Simulation summary

| crystal | space group | system | method | remark | result | lab value |
|---|---|---|---|---|---|---|
| L21 AlCo2Ti | - | - | MS-PBEl | - | near-Fermi-level density of states (DOS, window half-width ≈ 0.4 eV) 0.342 states/eV per atom; spin polarisation of the electronic states near the Fermi level 93.75 %; largest local spin magnetic moment μ_spin 0.774 Bohr magnetons | ordered moment 0.35 μB (for Co) |
| TiAg2BaF8 | P2/m | In replacing Ti, 1-in-4 replacement | DFT-PBEsol | - | total magnetization of the cell 1 Bohr magnetons; largest local spin magnetic moment μ_spin 0.122 Bohr magnetons | - |
| Sc4P3Te | P63/mmc | S substituting for P (site 1 of 2), 1 in 18 | DFT-r2SCAN | - | cell parameter a 3.840 angstrom; c-axis lattice parameter 25.33 angstrom; average nearest-neighbor distance at the 6-coordinate dopant site 2.684 angstrom; per-atom volume change ΔV/V0 -0.263 % | - |
| CrV7 | I4/mmm | (100)-oriented surface, 4.2 Å thick film | DFT-PBEsol | - | near-Fermi-level density of states (DOS, window half-width ≈ 0.2 eV) 1.583 states/eV per atom | - |
| Mg2Hg3S4Se | I-4m2 | - | DFT-HSE06 | - | cell volume per atom 25 A^3/atom | - |
| Y8Pt3PSe4 | R-3m | neutral Y vacancy (next to 3 Pt and 3 Se), 32-atom cell | HISS | - | near-Fermi-level density of states (DOS, window half-width ≈ 0.4 eV) 0.447 states/eV per atom | - |
| A15 IrTi3 | - | Hf replacing Ti, 1-in-24 replacement | DFT-r2SCAN | - | substitution energy E_sub 0.3 eV | - |
| NaCl-type TmS | - | - | DFT-PBEsol | - | cell volume per atom 20 A^3/atom | - |
| Pd8Ca3Ba | P3m1 | Y replacing Ca (next to 4 Ca and 12 Pd), 1-in-9 replacement | DFT-HSE06 | - | near-Fermi-level density of states (DOS, window half-width ≈ 0.4 eV) 0.256 states/eV per atom | - |
| InPt4Ba | F-43m | neutral Pt-site vacancy, supercell size: 24 atoms, reference: pure elements | r²SCAN+SOC | - | defect formation enthalpy ΔHf 1.3 eV | - |
| AgLaCaSe3 | P2_1/m | (001)-oriented surface, 17.9 Å thick film | DFT-HSE06 | - | mean nearest-neighbour distance 2.835 angstrom; vertical distance between the film's topmost and bottommost nuclei 15.84 angstrom; smallest interatomic separation 2.624 angstrom | - |
| Ga3In3S2Te4 | Cm | two-dimensional crystal, 2-layer | HSE06+D3 | - | E_vac − E_VBM 5.7 eV | - |
| ZrTiSi2 | Pmn21 | (100) surface, 7.4 Å film | DFT-PBEsol | - | electron work function 3.8 eV | - |
| CdZn4Te5 | Cm | (010) surface, 6.5 Å film | vdW-DF-cx | - | E_vac − E_VBM 5.3 eV | - |
| HgB2C8N8 | P-3m1 | - | MACE-MPA-0+D3(BJ) (machine-learned potential) | without LO-TO splitting | highest Γ-point phonon frequency 2304 cm⁻¹ | - |
| L12 Fe3Ge | - | Mg replacing Fe, 1-in-24 replacement | DFT-r2SCAN | doubtful: it includes the strain energy of another functional's geometry | substitution energy E_sub 0.9 eV | - |
| AlGa3As4 | P2_1 | Ge replacing Ga (site 3 of 3), 1-in-12 replacement | DFT-PBEsol | - | substitution energy E_sub 0.9 eV | - |
| TaZr2Ge2 | P4/mbm | (100)-oriented surface, 10.4 Å thick film | DFT-PBEsol | - | γ_surf 2.5 J/m2 | - |
| TiMgO3 | P-1 | neutral Ti-site vacancy, 30 atoms per supercell | DFT-r2SCAN | - | total magnetization of the cell 4 Bohr magnetons; largest local spin magnetic moment μ_spin 1.258 Bohr magnetons | - |
| C15 Cr2Ti | - | Ga replacing Ti, 1-in-8 replacement | DFT (LDA) | - | near-Fermi-level density of states (DOS, window half-width ≈ 0.4 eV) 0.809 states/eV per atom | - |
| Li2AcBS4 | I-42m | (100) surface, 9.5 Å film | DFT-PBEsol | - | conduction band minimum below the vacuum level 4.1 eV | - |
| VTaHfSi6 | P2 | Nb replacing Ta, 1-in-4 replacement | MACE-MPA-0 (machine-learned potential) | - | substitution energy E_sub -0.2 eV | - |
| Y3Ag2Si4 | C2/m | Ge substituting for Si (next to 2 Ag and 1 Si), 1 in 12 | DFT (LDA) | - | near-Fermi-level density of states (DOS, window half-width ≈ 0.4 eV) 0.382 states/eV per atom | - |
| W4Ti3 | R-3m | (0001)-oriented surface, 12.7 Å thick film | DFT (LDA) | - | near-Fermi-level density of states (DOS, window half-width ≈ 0.2 eV) 0.988 states/eV per atom | - |